Calculated properties

Within PBEsol, Al6P2AsSb3 (#156) (remark: doubtful: the gap is so narrow that the bands may be inverted) is found to have an average electron effective mass of 0.37 mₑ.

Mg4SiGeO8 (F-43m) was studied in HSE06 (remark: doubtful: it includes the strain energy of another functional's geometry), where its mixing energy relative to Mg2SiO4 and Mg2GeO4 in the Fd-3m structure equals 4.417 meV/atom.

Within PET-MAD-S 1.6 (machine-learned potential), ZrGa2Al (P4/mmm) is found to have a lowest zone-center optical phonon frequency (negative if imaginary) of 109.9 1/cm.

ordered Hf0.5Zr0.5RuSb (#115) was studied in MACE-MPA-0 (machine-learned potential), where its lowest zone-center optical phonon frequency (negative if imaginary) equals 94.50 1/cm.

Within PBEsol, β-Mg2V2O7 (under uniaxial strain of -0.8% in the [100] direction) is found to have a ΔE vs. the undeformed cell of 0.252 meV/atom and an axial stress under uniaxial loading (tensile positive) of -0.841 GPa.

Within PBEsol, HgZn7S7Se (P3m1) is found to have a heat of formation of -0.72 eV/atom.

ScAuSe2 (#160) was studied in RPA@r2SCAN, where its heat of formation equals -1.07 eV/atom.

Experiment gives CdSnO3 (Pnma) an optical gap of 3.0 eV (at an unstated temperature). CdSnO3 (C2/m) was studied in vdW-DF-cx, where its theoretical bandgap equals 0.83 eV.

Zn2CuAl (Cmmm) was studied in LDA (VWN), where its DOS near EF (about ±0.2 eV) equals 0.298 states/eV per atom and its average Fermi velocity equals 10.29 10⁵ m/s.

Within B3LYP, FrCsPb2F6 (#225) (-2.4% (111) biaxial strain) is found to have a theoretical bandgap of 4.34 eV.

Sc2InN3 (#164) (under uniaxial strain of +1% in the [0001] direction) was studied in PBEsol, where its lowest zone-center optical phonon frequency (negative if imaginary) equals 115.5 1/cm, its average lattice thermal conductivity at 300 K equals 11.87 W/(m·K), its phonon thermal conductivity perpendicular to the c-axis at 300 K equals 13.14 W/(m·K), its lattice thermal conductivity in the c direction at 300 K equals 9.332 W/(m·K) and its average κL at 300 K (isotopically pure) equals 11.88 W/(m·K).

Mg3NSb (Pm-3m) (+0.8% biaxial strain in the (001) plane) was studied in r²SCAN, where its cell volume per atom equals 16.5 Å3/atom.

WMoAl2 (Pm) (on the lattice of WMoNi2) was studied in LDA (remark: doubtful), where its average Fermi velocity equals 5.256 10⁵ m/s.

Within PBEsol, TiIrRuGe (#119) (constrained to the TiIrCoGe lattice) is found to have a lowest zone-center optical phonon frequency (negative if imaginary) of 124.2 1/cm.

K2NaRhF6 (#225) was studied in LDA (remark: doubtful), where its reciprocal of the direction-averaged inverse hole effective mass equals 5.295 mₑ.

Within MACE-MPA-0 (machine-learned potential), Cd4Zn2S3Se3 (P3m1) is found to have a cell volume per atom of 26.0 Å3/atom.